Computed values

At the r2SCAN with HSE06 band edges level, substitutional Sm on the Cu site in 2H-AlCuO$_2$ (at the defect's most favorable μ limit) shows a formation energy at the VBM for charge state +2 of 2.27 eV, a formation energy at the VBM for charge state +1 of 4.61 eV and a formation energy at the VBM for charge state 0 of 7.86 eV.

At the HSE06 level, Al on Zn's site next to Al on Zn's site in ZnTe [F-43m] shows a binding energy of the complex (EF at the VBM, isolated defects minus complex) of -0.34 eV, a binding energy of the complex (EF at midgap, isolated defects minus complex) of -0.34 eV, a binding energy of the complex (EF at the CBM, isolated defects minus complex) of 0.66 eV and a binding energy of the complex (neutral defects, isolated defects minus complex) of 0.66 eV.

According to r2SCAN+rVV10 with HSE06 band edges, the Cd_In defect in rhombohedral CdIn₄As₄S [#160] (site 3a at 0 0 0.4, in the growth that favours it most) has an energy of defect formation with the Fermi level at the gap centre of 0.23 eV.

According to r²SCAN, a (0001)-oriented rhombohedral Sc₄IrZnGa₂ surface [#166] (Zn termination above Sc) has an E_vac − EF of 4.16 eV.

At the r2SCAN with HSE06 band edges level, interstitial H in Ga2GeSe [I-42d] (in the growth that favours it most) shows a formation energy at the VBM for charge state +1 of 0.88 eV and a formation energy at the VBM for charge state -1 of 2.72 eV.

At the r²SCAN level, a (0001)-oriented delafossite silver nickelate surface [#166] (half a layer of Ag termination above O) shows an outward displacement of the outermost Ag atoms relative to the slab centre of -0.35 Å.

At the r²SCAN level, a dilute Cu solute in CoB [Pnma] (remark: it replaces Co; with a chemical potential of -0.57 eV for the replaced atom) shows a solution energy relative to the elemental solute of 0.60 eV.

At the DD-RSH-CAM level, the V_Ba defect in orthorhombic BaBe₂Si₂O₇ [#31] shows an ε(1+/1−) − Ev of 2.40 eV, an Ec − ε(1+/1−) of 7.47 eV, an ε(1−/2−) − Ev of 3.02 eV and an Ec − ε(1−/2−) of 6.85 eV.

According to r2SCAN with HSE06 band edges, the V_Zn defect in monoclinic Cu₆Zn₃Sn₃Se₄S₈ [#8] (site 2a at 0.51 0 0.51, in the growth that favours it most) (remark: further charges may be stable) has a formation energy at the VBM for charge state -1 of 1.84 eV and a formation energy at the VBM for charge state -2 of 2.10 eV.

According to HSE06, the Cl_Se–V_Se pair in cubic zinc selenide (remark: the host may rearrange around Cl_Se–v_Se(-1)) has a total spin moment for q = -1 of 0 μB.

At the r²SCAN level, a (1 1 0)-oriented cubic ZrCu₂Zn surface [#225] (ZrCu₂Zn termination above ZrCu₂Zn) shows an E_vac − EF of 3.99 eV.

At the HSE06 level, the (011) surface of AgCoPO4 [P-1] (ending in O over O and AgCoP, from the bulk band edges) shows an ionization potential (IP) of 6.82 eV.

According to r²SCAN, a (0001)-oriented rhombohedral Y₄MgAg₂Zn surface [#166] (half a layer of Mg termination above Y) has an E_vac − EF of 3.14 eV.

According to r2SCAN with HSE06 band edges, the N_O defect in monoclinic gallium niobate [#12] (site 4i at 0.36 0 0.3) has an unpaired electron number in the q = +1 state of 2, an unpaired electron number in the q = 0 state of 1 and an unpaired electron number in the q = -1 state of 0.00.

According to r2SCAN with HSE06 band edges, the Cᵢ defect in 4H-silicon carbide [#186] (in the growth that favours it most) has an energy of defect formation with the Fermi level at the gap centre of 6.40 eV.

At the r2SCAN+rVV10 with HSE06 band edges level, the N_O defect in monoclinic tin(II) hydrogen phosphate [#14] (site 4e at 0.49 0.08 0.77) (remark: further charges may be stable) shows an E_ZPL (electron capture, initial charge 0) of 2.98 eV, a relaxation energy E_rel (electron capture, initial charge 0) of 1.50 eV, an average vibrational quantum for electron capture by a centre of charge 0 of 73 meV, a classical barrier for electron capture by multiphonon emission at a center of charge 0 of 0.37 eV, an emission maximum assuming radiative electron capture by a center of charge 0 of 1.48 eV and an emission FWHM at 300 K for electron capture in charge state 0 of 0.83 eV.

According to r²SCAN, a (0 1 0)-oriented monoclinic NiSi₃P₃ surface [#4] (P termination above 2 P and, on the other side, Si termination above Si and 2 Si) has a mean E_surf of 0.70 J/m2 and a mean tensile surface stress averaged over in-plane directions of 0.9 N/m.

According to r2SCAN+rVV10 with HSE06 band edges, the Zr_Hf defect in rhombohedral ordered Hf₀.₇₅Zr₀.₂₅S₂ [#166] (in the growth that favours it most) has an energy of defect formation with the Fermi level at the gap centre of 0.04 eV.

At the HSE06 level, Al on Mg's site in Mg2Cd3Se5 [I-4m2] shows an ε(1+/0) − Ev of 2.22 eV and an Ec − ε(1+/0) of 0.03 eV.

According to HSE06, the Si_Hf–V_Hf pair in tetragonal hafnium silicate [#141] has a binding energy of the complex (Si_Hf× + V_Hf× ⇌ (Si_Hf-V_Hf)×, isolated defects minus complex) of 2.00 eV, a binding energy of the complex (Si_Hf× + V_Hf′ ⇌ (Si_Hf-V_Hf)′, isolated defects minus complex) of 2.73 eV and a binding energy of the complex (Si_Hf× + V_Hf′′ ⇌ (Si_Hf-V_Hf)′′, isolated defects minus complex) of 2.80 eV.

At the r²SCAN level, the V_Cu× defect in hexagonal La₃CuSnS₇ [#173] (Cu-rich) shows a formation energy before relaxation of 1.98 eV.

According to r2SCAN with HSE06 band edges, interstitial O in Lu2Ti4O11 [C2/c] (remark: further charges may be stable) has an E_ZPL (electron capture, initial charge +1) of 3.67 eV, a relaxation energy E_rel (electron capture, initial charge +1) of 1.18 eV, an average vibrational quantum for electron capture by a centre of charge +1 of 62 meV, a lower limit of the Huang-Rhys parameter for electron capture at q = +1 of 19.2, a classical barrier for electron capture by multiphonon emission at a center of charge +1 of 1.31 eV and an emission maximum assuming radiative electron capture by a center of charge +1 of 2.49 eV.

At the r2SCAN with HSE06 band edges level, the Se_P defect in skutterudite CeFe₄P₁₂ (in the growth that favours it most) shows an energy of defect formation with the Fermi level at the gap centre of 1.34 eV.

According to r2SCAN+rVV10, the (1 1 1) surface plane of orthorhombic Nb(S₂)(P₂S₆) [#64] (S termination above 2 S) has a tensile surface stress τ averaged over in-plane directions of 0.0 N/m.

According to r²SCAN, a (1 1 0)-oriented monoclinic Sr₂Ag₂Sn surface [#15] (2 Sr termination above Ag) has an E_vac − EF of 2.57 eV.

At the r2SCAN with HSE06 band edges level, the V_S defect in tetragonal lanthanum silver oxysulfide [#129] (remark: further charges may be stable; The perfect crystal gains by a distortion that a defect or a carrier set off in another calculation, so it is probably unstable at 0 K, and these numbers are for the undistorted form) shows an unpaired electron number in the q = +2 state of 0.00, an unpaired electron number in the q = +1 state of 1 and an unpaired electron number in the q = 0 state of 0.00.

According to r²SCAN, the F_O–Mg_Zn pair in B4 zinc oxide has a ΔE relative to the closest pair (lowest found, q = +1, d = 3.23 Å) of 0.03 eV, a ΔE relative to the closest pair (lowest found, q = +1, d = 3.79 Å) of 0.03 eV and a ΔE relative to the closest pair (lowest found, q = +1, d = 4.57 Å) of 0.04 eV.

At the HSE06 level, the Nb_Ti defect in monoclinic ZnTi(BO₃)₂ [#14] shows an ε(1+/0) − Ev of 3.12 eV and an Ec − ε(1+/0) of 1.27 eV.

According to r2SCAN with HSE06 band edges, the Cd_S defect in orthorhombic Mg₂CdS₃ [#43] (site 16b at 0.0 0.25 0.37) (remark: further charges may be stable) has an unpaired electron number in the q = +2 state of 0.00, an unpaired electron number in the q = +1 state of 1 and an unpaired electron number in the q = 0 state of 0.00.

At the r2SCAN+rVV10 level, a (4 0 1̄)-oriented monoclinic Sn₂TeSe₆ surface [#12] (Se termination above Te, from the bulk band edges) shows a CBM depth below vacuum of 5.22 eV.

At the r²SCAN level, a (1 1 1)-oriented B2 ruthenium aluminide surface [#221] (half a layer of Ru termination above Al) shows an E_vac − EF of 4.78 eV.

At the r2SCAN+rVV10 level, chalcopyrite CdSnAs2 [I-42d] shows a calculated SOC-corrected band gap of 0.00 eV. Measurements on it find a band gap of 0.26 eV.